First-principles data

With PET-MAD-S 1.6 (machine-learned potential), we obtain for Ge8SSe3Te4 [C2/m] a formation energy of -0.1 eV atom⁻¹. Calculations on Y2Ga3N5 [R-3m] with MACE-MPA-0 (machine-learned potential) (remark: without LO-TO splitting) yield a highest phonon wavenumber at q = 0 (without LO–TO splitting) of 549 cm^-1. Calculations on Pt2CuAl5 [Pm] (+1.5% biaxial strain in the (010) plane) with PBEsol yield a mean atomic volume of 15 A^3/atom. Calculations on rhombohedral BaTiO3 [R3m] (+1% biaxial strain in the (0001) plane) with PBE0 yield a computed smallest valence-to-conduction band gap at the same k-point of 5.315 eV. As measured, unstrained BaTiO3 (P4mm) has a smallest direct gap of 3.05 eV (298 K, optical absorption). Calculations on a 2D form of Bi2 Sb4 Se6 Te3 (+1.2% biaxial strain in its plane) with PET-OMat-S (machine-learned potential) yield an energy relative to the unstrained structure of 1.930 meV/atom and an average in-plane stress (tensile positive) of 0.820 N/m. Calculations on ScTaO4 [P-4m2] (on the lattice of LuTaO4) with LDA yield a computed smallest valence-to-conduction band gap at the same k-point of 2.813 eV. With PBEsol, we obtain for cubic iron platinum [Pm-3m, no. 221] (on the lattice of FeCo) a highest spin magnetic moment among all atomic sites of 2.040 Bohr magnetons. In experiments on unstrained FePt (CuAuI type, P4/mmm), the ordered moment is 2.8 μB (for Fe, 300 K, ordered, moment parallel to c, neutron diffraction). Calculations on In2AlBP4 [Cm] with HSE06@PBE yield a computed smallest valence-to-conduction band gap at the same k-point of 0.890 eV. Calculations on rhombohedral Al1 As1 Ga1 Sb1 [R3m, no. 160] (at 3 GPa) with PBE yield a lowest ω_opt(Γ) (< 0 if imaginary) of 51.09 cm^-1. Calculations on orthorhombic Ga2 In2 P3 Sb1 [Amm2, no. 38] (+2% biaxial strain in the (010) plane) with PBEsol yield a d_max from P to its first coordination shell of 2.621 Å and a perpendicular strain ε_⊥ along the (010) normal of -1.192 %. Calculations on cubic perovskite rubidium trifluoromanganate (+2% biaxial strain in the (001) plane) with PBEsol yield a mean atomic volume of 15 A^3/atom. With LAK, we obtain for Sr2RuTiO6 [P4/mmm] (at 8 GPa) (remark: doubtful) a near-Fermi-level density of states (DOS, window half-width ≈ 0.2 eV) of 0.128 states/eV per atom, a degree of spin polarisation around E_F of -92.48 % and a highest spin magnetic moment among all atomic sites of 1.456 Bohr magnetons. Calculations on LaPt2Si2 [P4/nmm] with PBE yield a mean atomic volume of 18 A^3/atom. With HSE06, we obtain for tetragonal Mg1 O3 Zn2 [I-4m2, no. 119] (+1.2% biaxial strain in the (001) plane) a computed E_g of 3.2 eV. In experiments on Mg1 O3 Zn2 (alloy, P63mc), the band gap is 3.99 eV (film, optical transmission). With WC, we obtain for orthorhombic N2 Nb1 V1 [Pmm2, no. 25] (-0.8% biaxial strain in the (001) plane) a computed E_g of 0.0 eV. With PBEsol, we obtain for tetragonal Ir1 La1 P1 [I41md, no. 109] (-0.75% biaxial strain in the (110) plane) (remark: without LO-TO splitting) a highest phonon wavenumber at q = 0 (without LO–TO splitting) of 351 cm^-1. With PBE, we obtain for trigonal C2 K2 Pt1 [P-3m1, no. 164] (-1% biaxial strain in the (0001) plane) (remark: doubtful) a directional harmonic mean hole mass ⟨1/m_h*⟩⁻¹ of 0.510 mₑ. With PBEsol, we obtain for orthorhombic Hg3 S1 Se2 [Imm2, no. 44] a mass per unit volume of 7.881 g/cm^3, a ⟨d_NN⟩ of 2.587 Å, a lattice parameter a of 4.284 Å, a unit-cell parameter b of 12.87 Å, a c-axis lattice parameter of 6.054 Å and a ⟨d⟩ from the Hg site to its 4 NNs of 2.625 Å. With PBEsol, we obtain for rhombohedral C2 N2 Ti3 V1 [R3m, no. 160] (-1.5% biaxial strain in the (0001) plane) a near-Fermi-level density of states (DOS, window half-width ≈ 0.2 eV) of 0.397 states/eV per atom, an energy relative to the unstrained structure of 8.291 meV/atom and a half-trace of the in-plane stress tensor (compression negative) of -9.453 GPa. Calculations on GaBP2 [P-4m2] with SevenNet-0 (machine-learned potential) yield a lowest ω_opt(Γ) (< 0 if imaginary) of 167.6 cm^-1. Calculations on rhombohedral Ba4 Hf1 O6 [R-3c, no. 167] with PBE0@PBE yield a computed smallest valence-to-conduction band gap at the same k-point of 5.386 eV. Calculations on cubic Co1 Hf1 Si1 [F-43m, no. 216] with WC yield a net spin moment of 0.3 μB per atom. Calculations on trigonal ordered Hf0.5Zr0.5N [P-3m1, no. 164] with HSE06 yield a computed E_g of 0.0 eV. With HSE06, we obtain for orthorhombic germanium(II) fluoride [Pnma, no. 62] a computed smallest valence-to-conduction band gap at the same k-point of 5.380 eV. Calculations on trigonal Ni1 Se1 Te1 [P3m1, no. 156] with PBE+D3(BJ) yield a lattice parameter a of 3.703 Å, a c-axis lattice parameter of 4.877 Å, a mass per unit volume of 7.606 g/cm^3 and a ⟨d_NN⟩ of 2.467 Å. Experimentally, Ni1 Se1 Te1 (kitkaite, hexagonal, P-3m1) has a density of 7.19 g/cm³. Calculations on trigonal Mg6 S3 Se1 Te2 [P3m1, no. 156] with PBEsol yield an electron band mass of 0.23 mₑ. With PET-OMat-S (machine-learned potential), we obtain for hexagonal Ir6 Re1 V1 [P-6m2, no. 187] (-0.75% biaxial strain in the (10-10) plane) a mean atomic volume of 14 A^3/atom. Calculations on Nb4CN3 [Pm-3m] with r2SCAN yield a mean atomic volume of 11 A^3/atom. With LDA, we obtain for double perovskite strontium magnesium tungstate [I4/m, no. 87] (-0.5% uniaxial strain along [001]) a lattice parameter a of 5.505 Å, a c-axis lattice parameter of 7.863 Å, a mass per unit volume of 6.681 g/cm^3, a ⟨d_NN⟩ of 2.052 Å, a minimum first-shell distance around O of 1.914 Å and a d_max from O to its first coordination shell of 2.030 Å. As measured, unstrained Sr2MgWO6 (I4/m) has a = 5.588, c = 7.945 Å (295 K, powder diffraction). With PBEsol, we obtain for a 2D form of titanium(III) oxide chloride a near-Fermi-level density of states (DOS, window half-width ≈ 0.2 eV) of 0.482 states/eV per atom. Calculations on hexagonal boron nitride [P-6m2, no. 187] (at 8 GPa) with GW (G0W0@PBE) yield a computed smallest valence-to-conduction band gap at the same k-point of 5.869 eV. Measurements on BN (hexagonal (h-BN), P63/mmc) find a smallest direct gap of 6.4 eV (film, 300 K, photocurrent spectroscopy). Calculations on monoclinic Ga6 P1 S4 Sb1 [C2/m, no. 12] with PET-MAD-S 1.6 (machine-learned potential) (remark: without LO-TO splitting) yield a highest phonon wavenumber at q = 0 (without LO–TO splitting) of 260 cm^-1.